DFT results

Task: estimate the DFT-r2SCAN result for wurtzite MgO ((11-20) in-plane biaxial strain of +3%).
Answer: volume 12.1 A^3/atom
When unstrained MgO (Fm-3m) is measured, the volume is 9.34 Å³/atom (296 K, diffraction).

Q: What does PET-OMat-S (machine-learned potential) give for Cs2TiCl6 [#225] (pressurized to 2 GPa)?
A: The volume is 28.5 A^3/atom.
Measurements on Cs2TiCl6 (Fm-3m) at ambient pressure find a volume of 29.64 Å³/atom (diffraction).

Q: What does PBE+D3 give for RbLaO2 [#166]?
A: The volume is 19.8 A^3/atom.
Experimentally, RbLaO2 (R-3m) has a volume of 19.82 Å³/atom (diffraction).

Q: What does DFT-PBEsol give for HfTa2C3 [#10]?
A: The volume is 11.3 A^3/atom.

Task: estimate the PET-OMat-S (machine-learned potential) result for Sr2HfTiO6 [#123] (pressurized to 10 GPa).
Answer: volume 12.5 A^3/atom

Task: estimate the DFT-PBE result for Cs2PbO3 [Cmc21] (+2% uniaxial strain along [001]).
Answer: volume 23.9 A^3/atom

Task: estimate the r2SCAN+D3(BJ) result for 8H-SiC (uniaxial [0001] strain of -3%).
Answer: volume 10.0 A^3/atom
When unstrained SiC (8-layer polytype, P63mc) is measured, the volume is 10.34 Å³/atom (diffraction).

Task: estimate the DFT (LDA) result for SnSi3O8 [R3m] (at 2.5 GPa).
Answer: volume 18.9 A^3/atom

Task: estimate the PET-OMat-S+D3(BJ) (machine-learned potential) result for Mg2CaHgO4 [#160] (pressurized to 20 GPa).
Answer: volume 10.4 A^3/atom

Q: What does MEAM (force field) give for MnNi [#38] (uniaxial [010] strain of +3%)?
A: The volume is 11.8 A^3/atom.
In experiments on unstrained MnNi (P4/mmm), the volume is 11.89 Å³/atom (diffraction).

Q: What does PET-OMAD-S (machine-learned potential) give for Li2AuP [#63]?
A: The volume is 16.1 A^3/atom.

Task: estimate the DFT (LDA) result for CdCrS2 [#160].
Answer: volume 21.4 A^3/atom

Task: estimate the PET-MAD-S 1.6 (machine-learned potential) result for Ga3Al5N8 [P3m1] (P3m1 order with 25% unlike pairs).
Answer: volume 10.8 A^3/atom

Task: estimate the PBE+D3(BJ) result for ZrSnS3Se [#156].
Answer: volume 22.9 A^3/atom

Q: What does PBE+U give for CdCr2B2O7 [Pmn21]?
A: The volume is 10.3 A^3/atom.

Q: What does DFT-PBEsol give for ZrGe2SiO8 [#5]?
A: The volume is 16.9 A^3/atom.

Q: What does PET-OMat-S (machine-learned potential) give for Pd4GeSi3 [Pm]?
A: The volume is 15.5 A^3/atom.

Task: estimate the DFT-r2SCAN result for MgGeSb2 [#160].
Answer: volume 32.0 A^3/atom

Task: estimate the vdW-DF2 result for TiSSe [P3m1].
Answer: volume 23.3 A^3/atom

Q: What does DFT-PBE give for OsAl2 [I4/mmm] (+0.8% biaxial strain in the (001) plane)?
A: The volume is 14.2 A^3/atom.

Task: estimate the PET-OMAD-S (machine-learned potential) result for rutile TiO2 [P42/mnm].
Answer: volume 10.3 A^3/atom
Experimentally, it has a volume of 10.38 Å³/atom (diffraction).

Task: estimate the revPBE result for Ti2CN [#123].
Answer: volume 10.0 A^3/atom

Q: What does PET-OMat-S (machine-learned potential) give for rhombohedral GeSe (pressurized to 2 GPa)?
A: The volume is 22.7 A^3/atom.
In experiments on GeSe (Pnma) at ambient pressure, the volume is 22.57 Å³/atom (diffraction).

Task: estimate the PET-OMAD-S+D3(BJ) (machine-learned potential) result for kesterite Cu2ZnSnS4 (uniaxial [100] strain of +4.5%).
Answer: volume 18.9 A^3/atom
Experimentally, unstrained Cu2ZnSnS4 (I-4) has a volume of 20.02 Å³/atom (293 K, diffraction).